DFT results

According to LDA, trigonal ordered Rb0.5K1.5NaSb in P3m1, No. 156 has a formation energy per atom of -0.48 eV atom⁻¹.
At the PBEsol level, zinc-blende cadmium(II) selenide in F-43m, No. 216 (-2.4% uniaxial strain along [111]) shows an average lattice thermal conductivity at 300 K of 8.045 W m⁻¹ K⁻¹, a lattice thermal conductivity κ⊥ (normal to c) at 300 K of 8.203 W m⁻¹ K⁻¹, a lattice thermal conductivity κL along c at 300 K of 7.728 W m⁻¹ K⁻¹ and an isotropic average of the lattice thermal conductivity tensor at 300 K in the absence of isotopic disorder of 8.318 W m⁻¹ K⁻¹. Measurements on unstrained CdSe (P63mc) find a thermal conductivity of 7.498 W/(m K) (295 K, photopyroelectric diffusivity and effusivity). Measurements on unstrained CdSe (hexagonal, P63mc) find a thermal conductivity of 6.9 W/(m K) (single crystal, along c). Measurements on unstrained CdSe (hexagonal, point group 6mm, P63mc) find a thermal conductivity of 6.2 W/(m K) (single crystal, in the basal plane, 293 K).
According to HSE06, MgZn3O4 in P3m1 has a calculated minimum direct band gap of 2.918 eV. In the lab, MgZn3O4 (alloy, P63mc) shows a band gap of 3.83 eV (film, optical absorption).
At the AM05 level, TiNi2In in Fm-3m shows a density of states within about 0.2 eV of the Fermi energy of 0.865 states/eV per atom and an avg. Fermi velocity vF of 2.881 10⁵ m/s.
At the PBEsol level, tetragonal Pt2CdGa in P4/mmm, No. 123 shows a density of states within about 0.2 eV of the Fermi energy of 0.279 states/eV per atom, an avg. Fermi velocity vF of 8.488 10⁵ m/s, a G_VRH of 45.77 GPa, a Young's modulus (Voigt–Reuss–Hill average) of 126.5 GPa, an elastic stiffness c11 of 246.9 GPa and an elastic stiffness c12 of 121.9 GPa.
According to HSE06, orthorhombic W3Ir5 in Amm2, No. 38 has a formation energy per atom of -0.37 eV atom⁻¹.
At the HSE06 level, TaMo4N5 in Amm2 shows a density of states within about 0.2 eV of the Fermi energy of 0.409 states/eV per atom.
At the N12 level, La2IrCuC in P4/mmm shows a volume of 21.2 Å^3/atom.
At the PBEsol level, monoclinic Li2ScBiTe4 in P2/m, No. 10 (on the lattice of Li2YBiTe4) shows a calculated minimum direct band gap of 1.225 eV.
At the HISS level, rhombohedral ordered BiAsS0.5Te2.5 in R3m, No. 160 shows a calculated minimum direct band gap of 0.843 eV.
According to LDA, FePdAl2 in P4/mmm (remark: without LO-TO splitting) has an ω_max(Γ) of 438 cm-1.
At the PBEsol level, Au2ZnSiS4 in I-42m shows a lowest ω_opt(Γ) (< 0 if imaginary) of -42.02 cm-1.